{"formula": "Ta8SeS", "sg": "Cm, monoclinic", "xc": "r2SCAN", "surface energy weighted by Wulff facet area fractions [J/m²]": 0.68, "proportion of the equilibrium particle surface occupied by the dominant facet type [%]": 77, "equilibrium morphology flatness": 6.02, "equilibrium crystal shape (ECS) elongation": 1.11, "Wulff crystal sphericity": 0.54, "nanoparticle formation energy (size 5 nm) [eV atom⁻¹]": -0.141}
{"formula": "Cs2Th2As3", "sg": "R-3m, rhombohedral", "xc": "rev-vdW-DF2", "ΔHf [eV atom⁻¹]": -0.98}
{"formula": "gamma-silicon nitride", "xc": "r2SCAN", "effective mass of electrons [m0]": 0.40, "experiment": "Si3N4 (amorphous): electron mass 0.5 m_e (film, approximate value)"}
{"formula": "SnGe7", "sg": "P-43m, cubic", "xc": "r2SCAN", "computed bandgap energy [eV]": 0.00, "experiment": "SnGe7 (alloy, Fd-3m): band gap 0.46 eV (film, 295 K, photoluminescence peak)"}
{"formula": "SrBeSi", "sg": "P63/mmc, hexagonal", "xc": "r2SCAN", "magnetization M [μ_B/atom]": 0.00}
{"formula": "SrCe2O4", "sg": "Cc, monoclinic", "xc": "r2SCAN", "average volume per atom [A^3/atom]": 14.9}
{"formula": "KSc3In2Se6", "sg": "C2/m", "xc": "r2SCAN+rVV10", "B0 [GPa]": 47}
{"formula": "GaSnO2", "sg": "R-3m, rhombohedral", "xc": "r2SCAN", "modulus of rigidity [GPa]": 62, "elastic modulus (E) [GPa]": 163}
{"formula": "Sr3PbSe4", "sg": "Cmmm, orthorhombic", "xc": "r2SCAN+rVV10", "magnetization M [μ_B/atom]": 0.00}
{"formula": "TlAl3(BO3)4", "sg": "R32, rhombohedral", "xc": "HSE06", "computed bandgap energy [eV]": 3.30}
{"formula": "KTl3Cr2V2Cl10F2", "sg": "P1, triclinic", "case": "neutral vanadium vacancy (Vac(V)), V-rich", "xc": "r2SCAN", "E_f [eV]": 1.65}
{"formula": "Sr2B2N3I", "sg": "P21, monoclinic", "xc": "r2SCAN+rVV10", "ΔHf [eV atom⁻¹]": -1.37}
{"formula": "KBa7Sr7Gd(O2)16", "sg": "P1, triclinic", "xc": "HSE06", "computed direct gap Eg^dir [eV]": 4.74}
{"formula": "TiTaCo3Ga", "sg": "P3m1, trigonal", "xc": "r2SCAN", "ρ [g/cm^3]": 10.06, "E_hull (compound itself excluded from the hull) [meV atom⁻¹]": 18, "atomization energy per atom [eV atom⁻¹]": 5.33, "electronic DOS g(EF) [per eV per atom]": 0.24}
{"formula": "BaPb9W10O40", "sg": "I-4, tetragonal", "xc": "r2SCAN", "STH binding energy [eV]": 0.36, "hole polaron level above the VBM [eV]": 1.10}
{"formula": "Sr2Ca3V3O13", "sg": "P-3, trigonal", "xc": "r2SCAN+U", "ρ [g/cm^3]": 3.69, "E_hull (compound itself excluded from the hull) [meV atom⁻¹]": 12}
{"formula": "BaCd4Al12Se9S12", "sg": "Cm, monoclinic", "case": "neutral Cd vacancy (VCd), Cd-rich", "xc": "r2SCAN+rVV10", "E_f [eV]": 0.12}
{"formula": "Ca2Pt8P", "sg": "Amm2, orthorhombic", "xc": "r2SCAN", "ρ [g/cm^3]": 14.02, "E_hull (compound itself excluded from the hull) [meV atom⁻¹]": -28, "atomization energy per atom [eV atom⁻¹]": 5.61, "electronic DOS g(EF) [per eV per atom]": 0.39}
{"formula": "InGaW6Te6", "sg": "P-6, hexagonal", "xc": "r2SCAN", "equilibrium morphology flatness": 1, "equilibrium crystal shape (ECS) elongation": 11, "nanoparticle formation energy (size 5 nm) [eV atom⁻¹]": -0.018}
{"formula": "Fe7Ir6Sb7", "sg": "R3, rhombohedral", "xc": "r2SCAN", "maximum atomic magnetic moment μ_max [Bohr magnetons]": 3.28, "μ_0M_s [T]": 0.54, "abs(P(EF)) [%]": 20, "E(lowest non-FM order) − E(FM) [meV per magnetic atom]": -10}
{"formula": "VMo2S4", "sg": "C2/m, monoclinic", "xc": "r2SCAN", "computed bandgap energy [eV]": 0.09}
{"formula": "KLiF2", "sg": "Cmcm, orthorhombic", "xc": "r2SCAN", "ΔHf [eV atom⁻¹]": -3.04}
{"formula": "Na6Mg2Al2HfSnO12", "sg": "C2, monoclinic", "xc": "r2SCAN", "ΔHf [eV atom⁻¹]": -2.59}
{"formula": "PbIF", "sg": "P4/nmm", "xc": "r2SCAN+rVV10", "modulus of rigidity [GPa]": 15, "elastic modulus (E) [GPa]": 37}